In experiments on SiI4 (Pa-3), the formation enthalpy is -199 kJ/mol (298 K). revPBE predicts that SiI$_{4}$ (space group No. 205) (remark: it relaxed far from the starting structure) has a ΔH$_{f}$ of -0.44 eV per atom. B3LYP gives the thallium bismuth telluride TlBiTe$_{2}$ (space group No. 166) a ΔH$_{f}$ of -0.34 eV per atom. HSE06 gives the cesium yttrium cadmium selenide CsYCdSe$_{3}$ (space group No. 63) a ΔH$_{f}$ of -1.55 eV per atom. BEEF-vdW predicts that the La-Al compound LaAl (space group No. 63) has a ΔH$_{f}$ of -0.42 eV per atom. In the lab, Si2ON2 (Cmc21) shows a formation enthalpy of -887.5 kJ/mol (sinoite, 298.15 K). vdW-DF-cx gives Si2ON2 (space group Cmc21) a ΔH$_{f}$ of -1.71 eV per atom. Measurements on LiAl (Fd-3m) find a formation enthalpy of -48.1 kJ/mol (298 K). PBE gives B32 LiAl a ΔH$_{f}$ of -0.19 eV per atom. When RuAl (Pm-3m) is measured, the formation enthalpy is -120 kJ/mol. PBE+D3 predicts that B2 RuAl has a ΔH$_{f}$ of -0.67 eV per atom. Measurements on CaS (Fm-3m) find a formation enthalpy of -480 kJ/mol (298 K). r2SCAN0 predicts that rock-salt CaS (space group Fm-3m) has a ΔH$_{f}$ of -2.53 eV per atom. Experiment gives CaV2O6 (C2/m) a formation enthalpy of -2330 kJ/mol (298 K). LDA gives CaV2O6 (space group C2/m) a ΔH$_{f}$ of -2.88 eV per atom. HSE06+D3 predicts that cubic Laves phase HfV$_{2}$ has a ΔH$_{f}$ of -0.04 eV per atom. RPBE predicts that RbCu2VS4 (space group Ama2) has a ΔH$_{f}$ of -0.82 eV per atom. HSE06 predicts that NaBaP3O9 (space group P212121) has a ΔH$_{f}$ of -2.54 eV per atom. BLYP predicts that CrB-type ScSi (space group Cmcm) has a ΔH$_{f}$ of -0.70 eV per atom. Experiment gives YbPO4 (I41/amd) a formation enthalpy of -1937 kJ/mol (powder, 298 K, oxide-melt drop solution calorimetry). LDA predicts that YbPO$_{4}$ (space group No. 141) has a ΔH$_{f}$ of -3.10 eV per atom. HSEsol predicts that the Mn-Pd compound MnPd (space group No. 221) has a ΔH$_{f}$ of -0.73 eV per atom. BLYP predicts that the Hf-Au compound Hf$_{2}$Au (space group No. 139) has a ΔH$_{f}$ of -0.45 eV per atom. In experiments on B2S3 (P21/c), the formation enthalpy is -252.3 kJ/mol (monoclinic, 298 K). r2SCAN-L gives monoclinic B$_{2}$S$_{3}$ (space group No. 14) a ΔH$_{f}$ of -0.50 eV per atom. vdW-DF3-opt2 gives the iron arsenide Fe$_{2}$As (space group No. 129) a ΔH$_{f}$ of -0.08 eV per atom. PBE+U predicts that orthopyroxene MnGeO$_{3}$ has a ΔH$_{f}$ of -2.04 eV per atom. Measurements on NaBH4 (cubic, Fm-3m) find a formation enthalpy of -192 kJ/mol. r2SCAN+D3 gives tetragonal NaBH$_{4}$ (space group No. 137) a ΔH$_{f}$ of -0.40 eV per atom. revTPSS predicts that Na$_{2}$CdGe$_{2}$S$_{6}$ (space group No. 9) has a ΔH$_{f}$ of -0.72 eV per atom. In the lab, CaZrO3 (Pnma) shows a formation enthalpy of -1776 kJ/mol (powder, 298.15 K, hydrofluoric acid solution calorimetry). PBEsol predicts that lakargiite (CaZrO$_{3}$) has a ΔH$_{f}$ of -3.38 eV per atom. In experiments on MoI2 (Cmce), the formation enthalpy is -105 kJ/mol. MACE-MPA-0 (a learned potential that was trained on PBE), at its own relaxed structure and not DFT's predicts that the molybdenum iodide MoI$_{2}$ (space group No. 64) has a ΔH$_{f}$ of -0.40 eV per atom. When ScF3 (Pm-3m) is measured, the formation enthalpy is -389.4 kcal/mol, or -4.222 eV/atom (298 K). r2SCAN+D4 gives ReO3-type ScF$_{3}$ a ΔH$_{f}$ of -4.28 eV per atom.